At the PBEsol level, Mo3C2P (space group R32) (+2% biaxial strain in the (0001) plane) shows an average DOS within approximately ±0.2 eV of the Fermi level of 0.279 states/eV per atom.
At the revPBE level, rock-salt ZrS (space group Fm-3m) shows an average volume per atom of 18.1 Å3/atom. Experimentally, ZrS (P4/nmm) has a volume of 19.88 Å³/atom (diffraction).
According to PBEsol, zinc-blende AgBr has an average volume per atom of 28.9 Å3/atom. Experimentally, AgBr (Fm-3m) has a volume of 24.04 Å³/atom (diffraction).
According to PW91, SnTi2BaO6 (space group P4/mmm, #123) (remark: doubtful) has an electron band mass of 0.62 m₀.